We ran GGA-PBE on PtAu (P-6m2) (under biaxial strain of +2.25% in the (0001) plane, other dimensions fixed) (remark: doubtful) and found that its density of electronic states g(E) within roughly 0.2 eV on either side of the Fermi level is 0.558 states/eV per atom.

We ran AM05 on Sr2TiFeO6 (Fm-3m) (remark: doubtful) and found that its density of electronic states g(E) within roughly 0.2 eV on either side of the Fermi level is 0.346 states/eV per atom, its spin polarisation near the Fermi level is -92.91 % and its largest local spin magnetic moment μ_spin is 1.587 Bohr magnetons.

When Pd6Ge2Si (P-6) (biaxially strained by -3.6% in the (0001) plane) is calculated with r2SCAN meta-GGA, the volume per atom is 14.6 Å3/atom.

When CdSbSnI (Pmmn) is calculated with PET-OMAD-S (machine-learned potential) (remark: without LO-TO splitting), the highest Γ-point phonon frequency is 141 cm^-1.

We ran GGA-PBEsol on Sc2InGaO6 (R3) and found that its a-axis length is 5.293 Å, its c-axis lattice parameter is 13.98 Å, its crystal density is 5.441 g/cm3, its mean nearest-neighbor separation is 2.016 Å, its shortest O–neighbor distance in the first coordination shell is 1.961 Å and its maximum first-shell bond length around oxygen is 2.264 Å.

In the lab, AlTaO4 (C2/m) shows a volume of 11.73 Å³/atom (diffraction). When AlTaO4 (C2/m) is calculated with MACE-MPA-0 (machine-learned potential), the volume per atom is 12.2 Å3/atom.

When Ge4STe3 (Pm) is calculated with HSE06@PBE (remark: doubtful: the step to a band edge, which was taken from another method's bands, may not hold here), the theoretical smallest direct gap is 0.469 eV.

We ran GGA-PBEsol on WCrO6 (P4/nmm) and found that its maximum zone-centre vibrational frequency of the computational cell is 1033 cm^-1.

When Ca3Sc2Mn17Ge8 (Amm2) is calculated with GGA-PBE, the heat of formation is -0.09 eV/atom.

We ran DFT-LDA on B2 TiRu and found that its density of electronic states g(E) within roughly 0.2 eV on either side of the Fermi level is 0.275 states/eV per atom, its average Fermi velocity is 6.836 10⁵ m/s, its G_VRH is 117.7 GPa, its Hill Young's modulus EH is 305.1 GPa, its elastic constant C11 is 467.5 GPa and its elastic constant C12 is 140.3 GPa.

When Hf2Br3Cl3 (Cm) (biaxially strained by +2% in the (001) plane) is calculated with PBE+D3(BJ), the maximum first-shell bond length around chlorine is 2.571 Å and the strain perpendicular to the (001) plane is -0.953 %.

When an atomically thin sheet of BiSbSe2Te is calculated with PBE0@PBE, the theoretical electronic band gap is 1.92 eV.

We ran r²SCAN+rVV10 on Ga2B2N3P (P3m1) and found that its theoretical electronic band gap is 0.00 eV.

We ran GGA-PBEsol on Pd8Ge3Si (P-6m2) and found that its heat of formation is -0.47 eV/atom.

Experimentally, TaRu (Pm-3m) has a volume of 16.19 Å³/atom (diffraction). We ran RPBE on B2 TaRu (Pm-3m) and found that its volume per atom is 16.2 Å3/atom.

When MgHgSeTe (R3m) (ε_[1-100] = -1.5%, uniaxial) is calculated with r2SCAN meta-GGA, the lowest zone-centre optic mode frequency (negative when imaginary) is 31.31 cm^-1.

When TiNiGeSi (Pm) (ε_[100] = +3%, uniaxial) is calculated with GGA-PBEsol, the maximum first-shell bond length around silicon is 2.863 Å and the average lateral strain is -1.070 %.

When TaSiC2 (P3m1) is calculated with r²SCAN+SOC (remark: doubtful), the density of electronic states g(E) within roughly 0.4 eV on either side of the Fermi level is 0.171 states/eV per atom.

When Ge2As2O5 (P-3m1) (same cell size and shape as Ge2V2O5) is calculated with rev-vdW-DF2, the theoretical electronic band gap is 0.00 eV.

When La2In (P63/mmc) is calculated with GGA-PBEsol, the density of electronic states g(E) within roughly 0.2 eV on either side of the Fermi level is 1.486 states/eV per atom.

When MnNBr (P-6m2) (1 GPa) is calculated with DFT-LDA (remark: not the ground state), the largest local spin magnetic moment μ_spin is 4.676 Bohr magnetons.

We ran MACE-MPA-0 (machine-learned potential) on CdHg3Se2Te2 (Pm) (biaxially strained by -2.4% in the (001) plane) and found that its volume per atom is 32.8 Å3/atom.

We ran r2SCAN meta-GGA on MgPt2 (Fd-3m) and found that its bulk modulus B is 165 GPa.

When HfNiSi2 (Pmn21) is calculated with GGA-PBE, the volume per atom is 14.3 Å3/atom.